Simulation summary

PBE0@PBE predicts that neutral O in an interstitial position in orthorhombic BN (Fmm2, no. 42) (calculated in a cell of 24 atoms) has a calculated largest Eg near the Fermi energy of 5.268 eV and a calculated HOMO-LUMO gap of 5.268 eV. Experimentally, undoped BN (phase not stated) has a band gap of 6.4 eV (300 K, indirect).
GFN1-xTB (tight binding) gives N replacing C (site 5 of 8) in 24R-SiC (12.5% N doping) a calculated largest Eg near the Fermi energy of 1.581 eV and a calculated HOMO-LUMO gap of 0.000 eV. Measurements on undoped SiC (24R, R3m) find a band gap of 2.73 eV (8 K, exciton energy gap).
DFT (r2SCAN) gives γ-AgI a calculated largest Eg near the Fermi energy of 1.823 eV and a calculated HOMO-LUMO gap of 1.823 eV. As measured, AgI (F-43m) has a band gap of 2.8 eV (zincblende).
HSE06@PBE predicts that a neutral Si-on-Ge antisite in GeSi4C5 (I-4m2) (50-atom cell) has a calculated largest Eg near the Fermi energy of 2.303 eV and a calculated HOMO-LUMO gap of 2.303 eV.
HSE06@PBE predicts that a neutral O vacancy in spinel MgRh2O4 (Fd-3m) (28-atom cell) has a calculated largest Eg near the Fermi energy of 2.387 eV and a calculated HOMO-LUMO gap of 2.387 eV.
PBE+D3(BJ) gives a neutral H interstitial in rock-salt CsCl (Fm-3m) (32-atom cell) a calculated largest Eg near the Fermi energy of 2.763 eV and a calculated HOMO-LUMO gap of 2.763 eV. Experimentally, undoped CsCl (CsCl type, Pm-3m) has a band gap of 8.3 eV (mostly low-temperature values).
HSE06@PBE gives neutral Sb on the Bi site in monoclinic BiSbO₄ (calculated in a cell of 36 atoms) a calculated largest Eg near the Fermi energy of 3.468 eV and a calculated HOMO-LUMO gap of 3.468 eV.
DFT (PBE) predicts that Cu replacing Zn (site 7 of 7) in monoclinic ordered Mg₀.₁₂₅Zn₀.₈₇₅O (Pm, no. 6) (7.14% Cu doping) has a calculated largest Eg near the Fermi energy of 0.337 eV and a calculated HOMO-LUMO gap of 0.000 eV.
DFT (PBE) gives Sn replacing As (3-fold site) in monoclinic RbLaAl₂As₂ (Pm, no. 6) (1 out of 8) a calculated largest Eg near the Fermi energy of 0.253 eV and a calculated HOMO-LUMO gap of 0.000 eV.
vdW-DF-C09 predicts that rhombohedral PbBi₂TiO₆ (R3, no. 146) has a calculated largest Eg near the Fermi energy of 2.084 eV and a calculated HOMO-LUMO gap of 2.084 eV.
DFT (LDA) predicts that a neutral C vacancy defect (next to 1 Si and 3 Zr) in trigonal ZrSiC₂ (P3m1, no. 156) (calculated in a cell of 32 atoms) has a calculated largest Eg near the Fermi energy of 0.493 eV and a calculated HOMO-LUMO gap of 0.000 eV.
HSE06@PBE gives neutral Al on the Ga site (site 1 of 5) in monoclinic Ga₅AlN₆ (Cm, no. 8) (calculated in a cell of 36 atoms) a calculated largest Eg near the Fermi energy of 3.464 eV and a calculated HOMO-LUMO gap of 3.464 eV.
DFT (PBE) gives Te replacing Cl in cubic ordered KI₀.₇₅Cl₀.₂₅ (Pm3̄m, no. 221) (1 out of 4) a calculated largest Eg near the Fermi energy of 2.707 eV and a calculated HOMO-LUMO gap of 0.000 eV.
HSE06@PBE gives a neutral S vacancy defect in trigonal ordered InSe₀.₇₅S₀.₂₅ (P3m1, no. 156) (calculated in a cell of 32 atoms) a calculated largest Eg near the Fermi energy of 0.828 eV and a calculated HOMO-LUMO gap of 0.828 eV.
DFT (r2SCAN) predicts that Se substituting for S in NaBiS2 (R-3m) (1 in 14) has a calculated largest Eg near the Fermi energy of 1.797 eV and a calculated HOMO-LUMO gap of 1.797 eV. Experiment gives NaBiS2 (alloy, Fm-3m) a band gap of 1.4 eV (nanostructure, optical absorption).
PBE0@PBE gives a neutral N vacancy defect in monoclinic LiH₂N (C2, no. 5) (calculated in a cell of 32 atoms) a calculated largest Eg near the Fermi energy of 3.449 eV, a calculated HOMO-LUMO gap of 1.794 eV, a net spin magnetisation per cell of 1 μB and a largest atomic spin magnetic moment of 0.045 μB.
HSE06@PBE gives rhombohedral Rb₂CaSnCl₆ (R3, no. 146) a calculated largest Eg near the Fermi energy of 4.573 eV and a calculated HOMO-LUMO gap of 4.573 eV.
r2SCAN+D3(BJ)-ATM predicts that a neutral N vacancy defect (site 4 of 8) in monoclinic SnGe₃Si₂N₈ (Pm, no. 6) (calculated in a cell of 28 atoms) (remark: doubtful) has a calculated largest Eg near the Fermi energy of 0.969 eV.
RPBE predicts that Zn replacing Ga in rhombohedral ordered Ga₀.₅Al₁.₅O₃ (R3, no. 146) (1 out of 4) (remark: doubtful: a missing or small moment may come from starting with too little spin, or none) has a calculated largest Eg near the Fermi energy of 4.834 eV. In experiments on Ga0.5Al1.5O3 (alloy, R-3c), the band gap is 7.88 eV (film, XPS energy-loss onset).
HSE06@PBE gives N replacing S (6-fold site) in monoclinic Rb₂GeS₃ (C2/m, no. 12) (5.56% N doping) (remark: doubtful) a calculated largest Eg near the Fermi energy of 2.314 eV.
DFT (r2SCAN) predicts that a neutral Si vacancy in GeSiO4 (P21/c) (36-atom cell) has a calculated largest Eg near the Fermi energy of 3.373 eV and a calculated HOMO-LUMO gap of 0.000 eV.
HSE06@PBE gives a neutral Se vacancy defect in tetragonal NaGaSe₂ (I4/mcm, no. 140) (calculated in a cell of 32 atoms) a calculated largest Eg near the Fermi energy of 1.954 eV and a calculated HOMO-LUMO gap of 1.954 eV.
DFT (r2SCAN) predicts that CdMg3O4 (P-4m2) has a calculated largest Eg near the Fermi energy of 2.245 eV and a calculated HOMO-LUMO gap of 2.245 eV.
B3LYP gives SrTiO3 (R3m) a calculated largest Eg near the Fermi energy of 3.721 eV and a calculated HOMO-LUMO gap of 3.721 eV. Measurements on SrTiO3 (cubic perovskite, Pm-3m) find a band gap of 3.3 eV (indirect, approximate).
SCAN gives GaAl2Sb3 (P3m1) a calculated largest Eg near the Fermi energy of 0.514 eV and a calculated HOMO-LUMO gap of 0.514 eV.
DFT (PBE) predicts that a neutral O vacancy defect (next to 1 Ge) in tetragonal Sn₂GeSiO₈ (I4̄, no. 82) (calculated in a cell of 24 atoms) has a calculated largest Eg near the Fermi energy of 0.989 eV and a calculated HOMO-LUMO gap of 0.989 eV.
PBE+D3(BJ) predicts that trigonal ordered GaSe₀.₇₅S₀.₂₅ (P3m1, no. 156) has a calculated largest Eg near the Fermi energy of 0.986 eV and a calculated HOMO-LUMO gap of 0.986 eV.
DFT (r2SCAN) gives a neutral Au vacancy defect in tetragonal BaAu₂O₄ (I4₁/a, no. 88) (calculated in a cell of 28 atoms) a calculated largest Eg near the Fermi energy of 1.383 eV and a calculated HOMO-LUMO gap of 0.000 eV.
r2SCANh gives SnSi5C6 (P3m1) a calculated largest Eg near the Fermi energy of 1.822 eV and a calculated HOMO-LUMO gap of 1.822 eV.
HSE06@PBE gives monoclinic MgCdZnO₃ (P2₁/m, no. 11) a calculated largest Eg near the Fermi energy of 2.595 eV and a calculated HOMO-LUMO gap of 2.595 eV.
DFT (PBEsol) predicts that Sc3InN4 (P4/mmm) has a calculated largest Eg near the Fermi energy of 0.225 eV and a calculated HOMO-LUMO gap of 0.225 eV.
mBJ gives rhombohedral Hf₃Si₃N₈ (R3, no. 146) a calculated largest Eg near the Fermi energy of 3.962 eV and a calculated HOMO-LUMO gap of 3.962 eV.